PBEsol gives BeZn2S3 (P3m1) (+3% biaxial strain in the (10-10) plane, other dimensions held) a mean distance to the nearest neighbour of 2.239 Å, a shortest distance from Zn to its first shell of neighbours of 2.319 Å and a longest distance from Zn to its first shell of neighbours of 2.372 Å. PBEsol gives TiNiSi (F-43m) (at 10 GPa) a calculated smallest direct gap of 1.248 eV. PBEsol predicts that hcp Ag (P63/mmc) (-0.5% biaxial strain in the (0001) plane) (remark: doubtful) has an energy relative to the unstrained cell of 0.586 meV/atom. PET-OMat-S (machine-learned potential) gives rocksalt YAs a longitudinal speed of sound in a polycrystal of 5.020 km/s, a transverse speed of sound in a polycrystal of 2.973 km/s and an elastic Debye temperature of 336.3 K. PBEsol predicts that fcc Ir (Fm-3m) has a volume of 14.0 Å³/atom. As measured, it has a volume of 14.15 Å³/atom (diffraction). PBEsol gives TaMo3 (Cmmm) a volume of 15.8 Å³/atom. LDA gives L21 ZrCu2In a density of states within about 0.2 eV of the Fermi level of 0.322 states/eV per atom and a mean Fermi velocity of 7.025 10⁵ m/s. PBEsol gives rocksalt HfN (at 1.5 GPa) a calculated band gap of 0.00 eV. Experimentally, HfN (Fm-3m) at ambient pressure has a band gap of 0 eV (a metal, no gap). PBEsol predicts that AuCuSn2 (P-3m1) has a lowest optical phonon at the zone centre (negative if imaginary) of 84.04 cm⁻¹, a resistivity from phonons at 300 K (in the basal plane) of 6.904 μΩ cm, a resistivity from phonons at 300 K (along c) of 10.05 μΩ cm, an electron-phonon coupling constant λ of 0.387 and an electrons' mean free path at 300 K of 13.51 nm. GW (G0W0 from PBE) gives 2H-SiC (+1% biaxial strain in the (10-10) plane, other dimensions held) a calculated band gap of 3.08 eV. Experimentally, unstrained SiC (2H, P63mc) has a band gap of 3.2 eV. r2SCAN predicts that HfMoC (P3m1) (remark: without LO-TO splitting) has a top optical phonon of 618 cm-1. r2SCAN gives LaCd2Ge2 (P-3m1) a lowest optical phonon at the zone centre (negative if imaginary) of 60.82 cm⁻¹. PBE+D3(BJ) gives LiGa (Fd-3m) (remark: doubtful) a density of states within about 0.2 eV of the Fermi level of 0.118 states/eV per atom. LDA predicts that ZrSc2B6 (R-3m) has a density of states within about 0.4 eV of the Fermi level of 0.254 states/eV per atom, a shear modulus (Hill average) of 228.8 GPa, a Young's modulus (Hill average) of 514.3 GPa, a highest zone-centre vibration of the computed cell of 827.6 cm⁻¹, an energy of mixing from ZrB2 and ScB2 in the P6/mmm structure of -0.597 meV/atom and a Poisson's ratio (Hill average) of 0.124. r2SCAN predicts that RuO2 (P42/mnm) (+3% biaxial strain in the (001) plane, other dimensions held) has a density of states within about 0.2 eV of the Fermi level of 0.553 states/eV per atom, an energy relative to the unstrained cell of 32.07 meV/atom and a mean in-plane stress, positive in tension of 15.35 GPa. PBE gives Sr4Se3S (Pm-3m) (remark: doubtful: it includes the strain energy of another functional's geometry) an energy of mixing from SrS and SrSe in the Fm-3m structure of 10.70 meV/atom.